Simulation summary

hybrid DFT (HSE06) run on Ga4As3P in P-43m finished: computed band-gap energy = 1.76 eV; vs observed: Ga4As3P (alloy, F-43m): band gap 1.72 eV (film, photoluminescence)
hybrid DFT (HSE06) run on W7Zr24N48Se in Cm finished: computed band-gap energy = 2.61 eV
DFT (r2SCAN) run on rock-salt zirconium monoxide in Fm-3m, nonmagnetic calculation finished: enthalpy of formation = -2.44 eV per atom
DFT (r2SCAN) run on Heusler Ni2MnSn in Fm-3m finished: enthalpy of formation = -0.24 eV per atom; vs observed: formation enthalpy -118.8 kJ/mol, or -0.3078 eV/atom (298 K, direct reaction calorimetry)
DFT (r2SCAN) run on In4Rh2Zr5 in Pbam, (1 1 0) surface finished: surface energy γ = 1.68 J/m²
DFT (r2SCAN) run on GaFe8 in R-3 finished: mean formation energy of a set of vacancies = 1.90 eV
DFT (r2SCAN) run on InIrLu2 in P4/mmm, (1 0 2) surface finished: work function Φ = 3.57 eV
DFT (r2SCAN) run on GaV2C in P63/mmc finished: elongation of the equilibrium morphology = 1.25, flatness of the Wulff polyhedron = 1, percentage area of the main crystallographic form in the equilibrium habit = 48 %, area-weighted mean surface energy from the Wulff construction = 2.309 J/m², energy of formation for a particle 5 nanometres in size = -0.365 eV per atom, Wulff crystal sphericity = 0.92
DFT (r2SCAN) run on TiTa2C2 in C2/c finished: B0 = 233 GPa
DFT (r2SCAN) run on PdAsSe in P213, (100) surface finished: DFT-r2SCAN adsorption energy of atomic hydrogen = 0.049 eV, adsorption energy of CO calculated with the r²SCAN functional = -0.42 eV, difference in adsorption energy (H minus CO) at the r2SCAN level = 0.46 eV
DFT (r2SCAN) run on Sc3AsS in Pnma, (0 1 3) surface finished: non-dissociative H2O adsorption energy with the r2SCAN functional = -1.22 eV
DFT (r2SCAN) run on AlFe8Sc3 in R3m finished: theoretical density = 5.94 g cm⁻³, E_hull (compound itself excluded from the hull) = 33 meV per atom, atomization energy per atom = 4.57 eV per atom, density of states at the Fermi level = 0.56 per eV per atom
hybrid DFT (HSE06) run on Zn2HgTe2S in Cmc21 finished: computed smallest direct gap = 1.61 eV
DFT (r2SCAN) run on Ba5Cr5O14 in P-3m1 finished: largest atomic magnetic moment = 2.26 Bohr magnetons, saturation magnetization = 0.00 T, E(lowest non-FM order) − E(FM) = -83 meV per magnetic atom; vs observed: ordered moment 2.1 μB (5-layer polytype, for Cr, 5 K, neutron powder diffraction)
DFT (r2SCAN) run on Ag2Zn7 in Cmcm finished: atomic volume = 14.7 Å³ per atom
DFT (r2SCAN) run on LuBa2O4 in I4/mmm finished: net magnetic moment μ = 0.14 Bohr magnetons per atom